{"compound": "monoclinic LiAg₂", "space_group": "P2/m", "method": "DFT-LDA", "lattice constant a [Å]": 4.684, "lattice constant b [Å]": 2.857, "lattice constant c [Å]": 6.838, "density [g/cm³]": 8.215, "mean distance to the nearest neighbour [Å]": 2.668, "β of the conventional cell [°]": 100.4}
{"compound": "rock-salt YBi(001)", "space_group": "Fm3̄m", "system": "15.8-Å-thick slab", "method": "revPBE", "density of states within about 0.2 eV of the Fermi level [states/eV per atom]": 0.139}
{"compound": "4H-Ge", "system": "neutral Vac_Ge (site 2 of 2), 32-site supercell, all Δμ = 0 relative to the elemental phases", "method": "GGA-PBEsol", "remark": "doubtful", "formation energy [eV]": 2.17}
{"compound": "monoclinic Si₂CO₆", "space_group": "C2", "system": "Al_C, site fraction 1/4", "method": "DFT-LDA", "remark": "doubtful", "net spin moment of the cell [μB]": 0.926}
{"compound": "trigonal HfTi₂N₃", "space_group": "P3̄m1", "system": "neutral Vac_N (next to 6 Ti), periodic cell with 24 atoms", "method": "r2SCAN meta-GGA", "density of states within about 0.4 eV of the Fermi level [states/eV per atom]": 0.405}
{"compound": "tetragonal CaMgF₄", "space_group": "P4/mmm", "method": "GGA-PBEsol", "remark": "doubtful: the cell and its end members may not have kept one structure", "energy of mixing from CaF2 and MgF2 in the Fm-3m structure [meV/atom]": 40.25}
{"compound": "monoclinic ordered Ge₀.₃₇₅Si₀.₆₂₅", "space_group": "Cm", "method": "GFN1-xTB (tight binding)", "volume [Å³ per atom]": 22.9}
{"compound": "BiSbSTe2", "space_group": "R3m", "system": "sheet, 1 layer", "method": "DFT-LDA", "remark": "doubtful", "ionization potential [eV]": 5.36}
{"compound": "Sr2NiWO6", "space_group": "I4/m", "method": "HSE06 hybrid DFT", "remark": "not the ground state", "calculated band gap [eV]": 3.92, "measured": "band gap 3.3 eV (powder, UV-vis diffuse reflectance)"}
{"compound": "PtNiS2", "space_group": "R3m", "system": "sheet, 1 layer", "method": "GGA-PBE", "density of states within about 0.2 eV of the Fermi level [states/eV per atom]": 0.604}
{"compound": "monoclinic ordered Si₀.₅Ge₀.₅", "space_group": "P2₁", "system": "B_Si (site 7 of 8), site fraction 1/16", "method": "GGA-PBE", "calculated widest gap near the Fermi level [eV]": 0.432, "calculated gap between filled and empty levels [eV]": 0.000, "measured": "Si0.5Ge0.5 (alloy, amorphous): optical gap 1.43 eV (film, hydrogenated a-Si,Ge:H, about 50 at.% Ge, magnetron sputtered, Tauc plot)"}
{"compound": "CdHg4Se4Te", "space_group": "Imm2", "system": "(010) surface, 4.5 Å film", "method": "GGA-PBE", "ionization potential [eV]": 5.28}
{"compound": "NiAl", "system": "(110) film, about 8 Å thick, with Ti for the outermost Al", "method": "GGA-PBE", "density of states within about 0.2 eV of the Fermi level [states/eV per atom]": 0.595}
{"compound": "trigonal ordered GaAs₀.₅P₀.₅", "space_group": "P3m1", "system": "neutral Ga_P (site 2 of 3), 36-site supercell, all Δμ = 0 relative to the elemental phases", "method": "revPBE", "remark": "doubtful: it includes the strain energy of another functional's geometry", "formation energy [eV]": 2.53}
{"compound": "trigonal Al₃P₂As(112̄0)", "space_group": "P3m1", "system": "9.8-Å-thick slab", "method": "GGA-PBEsol", "mean distance to the nearest neighbour [Å]": 2.360, "distance between the film's outermost nuclei [Å]": 8.509, "shortest distance between two atoms [Å]": 2.317}
{"compound": "tetragonal Ta₂NbC₃(110)", "space_group": "I4/mmm", "system": "6.7-Å-thick slab", "method": "GGA-PBE", "density of states within about 0.2 eV of the Fermi level [states/eV per atom]": 0.362}
{"compound": "monoclinic ordered Hf₀.₆Zr₀.₄N", "space_group": "C2/m", "system": "Sn_Hf (site 2 of 2), site fraction 1/9", "method": "r2SCAN meta-GGA", "density of states within about 0.4 eV of the Fermi level [states/eV per atom]": 0.282}
{"compound": "SnSiO4", "space_group": "I41/amd", "system": "(110) surface, 4.6 Å film", "method": "HSE06@PBE", "electron affinity [eV]": 5.92}
{"compound": "triclinic Hf₃SnGe₂Si₂O₁₆", "space_group": "P1", "method": "GGA-PBEsol", "formation energy [eV per atom]": -2.56}
{"compound": "BN", "space_group": "P-6m2", "system": "sheet, 3 layers", "method": "SCAN", "electron affinity [eV]": 1.12, "measured": "BN (cubic, F-43m): electron affinity -0.3 eV"}
{"compound": "orthorhombic TiVSi₄(110)", "space_group": "F222", "system": "6.1-Å-thick slab", "method": "GGA-PBE", "density of states within about 0.2 eV of the Fermi level [states/eV per atom]": 0.870}
{"compound": "SrAl2S4", "space_group": "Cccm", "method": "HSE06 hybrid DFT", "calculated band gap [eV]": 4.98}
{"compound": "orthorhombic BaSrCeSnO₆", "space_group": "Pmmm", "method": "GGA-PBEsol", "remark": "doubtful", "mean electron effective mass [electron masses]": 8.94}
{"compound": "BeZnO2", "space_group": "P3m1", "system": "Bi substituting for Zn (site 1 of 3), 1 in 12", "method": "GGA-PBE", "lattice constant a [Å]": 2.977, "lattice constant c [Å]": 15.32, "mean distance from the doped site to its 4 nearest neighbours [Å]": 2.241, "change in volume per atom [%]": 1.893}
{"compound": "Cu3Au-type MnNi₃(111)", "system": "6.2-Å-thick slab", "method": "GGA-PBE", "mean distance to the nearest neighbour [Å]": 2.491, "distance between the film's outermost nuclei [Å]": 4.221, "shortest distance between two atoms [Å]": 2.485}
{"compound": "monoclinic MoSeTe", "space_group": "Cm", "system": "isolated sheet, 1L nanosheet", "method": "r2SCAN meta-GGA", "mean electron effective mass [electron masses]": 0.59}
{"compound": "hexagonal AlB₅N₆", "space_group": "P6̄2m", "method": "optB86b-vdW", "remark": "doubtful: it includes the strain energy of another functional's geometry", "energy of mixing from BN and AlN in the P-6m2 structure [meV/atom]": 157.7}
{"compound": "rhombohedral TiZrNTe₂", "space_group": "R3m", "system": "isolated sheet, 2 monolayers", "method": "PBE+D3(BJ)", "remark": "doubtful", "work function [eV]": 4.32}
{"compound": "monoclinic TiGe₂O₆", "space_group": "C2", "method": "RPBE", "calculated smallest direct gap [eV]": 4.264}
{"compound": "cubic Ga₄As₃N", "space_group": "P4̄3m", "system": "Ge_As, site fraction 1/12", "method": "DFT-LDA", "remark": "doubtful: it includes the strain energy of another functional's geometry", "substitution energy [eV]": 1.02}
{"compound": "tetragonal Hf₄CN₂", "space_group": "I4/mmm", "method": "DFT-LDA", "formation energy [eV per atom]": -1.52}
{"compound": "tetragonal ordered Zr₀.₅Ti₀.₅O₂", "space_group": "I4̄m2", "method": "SevenNet-0+D3(BJ) (machine-learned potential)", "volume [Å³ per atom]": 13.2}